YFe6As4 (P-6m2) by r2SCAN meta-GGA → minimum iron–arsenic bond distance d$_{min}$ 2.39 Å, Fe–Fe nearest-neighbor distance 2.50 Å, minimum yttrium–arsenic bond distance d$_{min}$ 2.91 Å
Y3PdTe2 (C2/m) by r2SCAN+rVV10 → L* (CIELAB colour) 59, a* -1, color parameter b* -9, colour coordinate C* (CIELAB) 9
orthorhombic Bi$_2$RuSc$_8$ (Immm) by r2SCAN meta-GGA → avg. Bader vol. (Sc) 15.6 Å3, avg. Bader vol. (Ru) 41.0 Å3, avg. Bader vol. (Bi) 42.8 Å3
cubic InCo$_6$Y$_{12}$ (Im-3) by r2SCAN meta-GGA → V$_{zz}$(Y) -3.78 ×10²¹ V/m², (V$_{xx}$ − V$_{yy}$)/V$_{zz}$ at the Y site 1, V$_{zz}$(Co) -5.00 ×10²¹ V/m², (V$_{xx}$ − V$_{yy}$)/V$_{zz}$ at the Co site 0.94, magnitude of the Co quadrupole coupling constant 50.8 MHz, max. NQR freq. (Co) 9.84 MHz
orthorhombic AlZrPt$_2$ (Pnma) by r2SCAN meta-GGA → spectral reflectance R(λ) at 450 nm 50 %, spectral reflectance R(λ) at 550 nm 51 %, spectral reflectance R(λ) at 633 nm 53 %, spectral reflectance R(λ) at 650 nm 53 %
monoclinic C$_{12}$H$_{12}$Br$_2$N$_8$ (C2/c) by r2SCAN+rVV10 → avg. Bader vol. (C) 9.5 Å3, avg. Bader vol. (H) 6.3 Å3, avg. Bader vol. (N) 12.8 Å3, avg. Bader vol. (Br) 37.2 Å3
monoclinic V$_5$TiC$_6$ (C2/m) by r2SCAN meta-GGA → L* (CIELAB colour) 78, a* -6, color parameter b* 1, colour coordinate C* (CIELAB) 6
triclinic Sn$_2$FeY (P-1) by r2SCAN meta-GGA → Y 4d orbital occupancy per atom 2.1, Y 4d-band center vs. E$_F$ (occupied states) -2.20 eV, Fe 3d orbital occupancy per atom 6.8, Fe 3d-band center vs. E$_F$ (occupied states) -2.34 eV, Sn 5s orbital occupancy per atom 1.4, Sn 5s-band center vs. E$_F$ (occupied states) -7.69 eV
monoclinic ordered Cs$_{0.5}$Rb$_{0.5}$IO$_3$ (Pm) by r2SCAN meta-GGA → average partial charge on cesium by Bader partitioning 0.88 e, average partial charge on rubidium by Bader partitioning 0.89 e, average partial charge on iodine by Bader partitioning 2.65 e, average partial charge on oxygen by Bader partitioning -1.18 e
orthorhombic Bi$_2$Na$_8$Te (Immm) by r2SCAN+rVV10 → ΔE$_{hull}$ 17 meV atom⁻¹, cohesive energy per atom 2.16 eV per atom, ρ 3.86 g cm⁻³, formation energy per atom including spin-orbit coupling -0.633 eV per atom
alpha-MoTe$_2$ by GW (G₀W₀@r2SCAN) → calculated bandgap 1.07 eV [measured: band gap = 0.85 eV (ionic gate spectroscopy)]
hexagonal Fe$_3$Ge$_2$ (P-6m2) by r2SCAN meta-GGA → avg. Bader vol. (Fe) 11.7 Å3, avg. Bader vol. (Ge) 16.9 Å3
triclinic C$_{17}$H$_{16}$AgClN$_2$ (P-1) by r2SCAN+rVV10 → conduction-band effective mass at 18° from the a axis 1.3 m0, conduction-band effective mass 22° off the ac-plane normal 1.8 m0, electron effective mass at 15° from c* 3.9 m0
cubic CdNi$_4$Pu (F-43m) by r2SCAN meta-GGA → ΔH$_f$ -0.22 eV per atom
tetragonal Ir$_3$Hf$_2$Sc (P4/mmm) by r2SCAN meta-GGA → ρλ product along the least favorable axis 20.6 ×10⁻¹⁶ Ω m²
orthorhombic Rh$_6$Zr$_5$Sc (Cmmm) by r2SCAN meta-GGA → Drude plasma frequency 5.63 eV, root-mean-square Fermi velocity 4.94 ×10⁵ m/s, ρ$_{0λ}$ product 8.09 ×10⁻¹⁶ Ω m², smallest principal plasma frequency 5.34 eV, plasma frequency along the direction where it is highest 5.78 eV, resistivity–mean free path product along the best axis 7.89 ×10⁻¹⁶ Ω m²
V6Cr5Ru (Immm) by r2SCAN meta-GGA → avg. Bader vol. (V) 11.1 Å3, avg. Bader vol. (Cr) 13.6 Å3, avg. Bader vol. (Ru) 19.5 Å3
CoNi5 (Cmmm) by r2SCAN meta-GGA → L* (CIELAB colour) 86, a* 0.00, color parameter b* -1, colour coordinate C* (CIELAB) 1
Sr2Pd3Ge5 (Ibam) by r2SCAN meta-GGA → unscreened Drude plasma energy 3.54 eV, minimum unscreened plasma energy over polarizations 3.21 eV, energy of the lowest-lying plasmon 13.43 eV, LSPR quality factor −ε′/ε″ (λ = 633 nm) 0.53, total solar absorptance of an opaque surface 38 %, T$_{vis}$ of a 10 nm film 36 %
tetragonal Ir$_2$MnZr (P4/mmm) by r2SCAN meta-GGA → Zr 4d orbital occupancy per atom 3.1, Zr 4d-band center vs. E$_F$ (occupied states) -3.48 eV, Mn 3d orbital occupancy per atom 5.5, Mn 3d-band center vs. E$_F$ (occupied states) -3.16 eV, Ir 5d orbital occupancy per atom 8.1, Ir 5d-band center vs. E$_F$ (occupied states) -3.05 eV
tetragonal Al$_2$ScCa (P4/mmm) by r2SCAN meta-GGA → ρλ product along the least favorable axis 16.5 ×10⁻¹⁶ Ω m²
Mg2Ag9Sn (P4/mmm) by r2SCAN meta-GGA → imaginary dielectric function ε$_2$ (interband only) at 0.5 eV 130, imaginary dielectric function ε$_2$ (interband only) at 0.75 eV 54, imaginary dielectric function ε$_2$ (interband only) at 1 eV 23, imaginary dielectric function ε$_2$ (interband only) at 1.25 eV 17, imaginary dielectric function ε$_2$ (interband only) at 1.5 eV 11, imaginary dielectric function ε$_2$ (interband only) at 2 eV 6.6
hexagonal V$_2$Ti$_2$AlN$_3$ (P6$_3$/mmc) by r2SCAN meta-GGA → density of electronic states at ε$_F$ 0.25 per eV per atom
monoclinic AgCu$_3$ (C2/m) by r2SCAN meta-GGA → unscreened Drude plasma energy 8.50 eV, minimum unscreened plasma energy over polarizations 8.28 eV, LSPR quality factor −ε′/ε″ (λ = 633 nm) 1.7, total solar absorptance of an opaque surface 18 %, T$_{vis}$ of a 10 nm film 44 %, energy width ΔE of the hyperbolic window 0.00 eV
MgCrP2O7 (P-1) by r2SCAN+U → avg. Bader vol. (Mg) 4.8 Å3, avg. Bader vol. (Cr) 11.5 Å3, avg. Bader vol. (P) 2.7 Å3, avg. Bader vol. (O) 14.2 Å3
tetragonal TaRb$_2$SeCl$_5$ (I4mm) by r2SCAN+rVV10 shifted to the HSE06 gap → direct-transition absorption onset at α = 1 × 10⁴ cm⁻¹ 3.30 eV, calculated absorption edge offset above E$_g$ 0.47 eV, direct-transition absorption onset at α = 10 × 10⁴ cm⁻¹ 3.36 eV, α$_{direct}$ at λ = 589 nm 0.00 per μm, ideal solar cell efficiency for a 0.5 μm thick absorber with direct absorption only 2.8 %
SrPd4SnP2 (P4/mmm) by r2SCAN meta-GGA → avg. Bader vol. (Sr) 16.5 Å3, avg. Bader vol. (Pd) 19.1 Å3, avg. Bader vol. (Sn) 17.7 Å3, avg. Bader vol. (P) 17.7 Å3
cubic CoZrLiGe (F-43m) by r2SCAN meta-GGA → V/N 13.6 Å³ per atom
Sr2AgZn (P21/m) by r2SCAN meta-GGA → V/N 31.6 Å³ per atom
orthorhombic PdNiMg$_2$As$_2$ (Ibam) by r2SCAN meta-GGA → C11 125 GPa, C12 78.4 GPa, C13 66.2 GPa, C22 170 GPa, C23 71.2 GPa, C33 133 GPa
CaLaInGa (F-43m) by r2SCAN meta-GGA → La 5d orbital occupancy per atom 2.3, La 5d-band center vs. E$_F$ (occupied states) -2.18 eV, La 4f orbital occupancy per atom 0.2, La 4f-band center vs. E$_F$ (occupied states) -0.86 eV, In 5s orbital occupancy per atom 1.3, In 5s-band center vs. E$_F$ (occupied states) -5.47 eV
YNiP (P-6m2) by r2SCAN meta-GGA → average partial charge on yttrium by Bader partitioning 1.77 e, average partial charge on nickel by Bader partitioning -0.50 e, average partial charge on phosphorus by Bader partitioning -1.27 e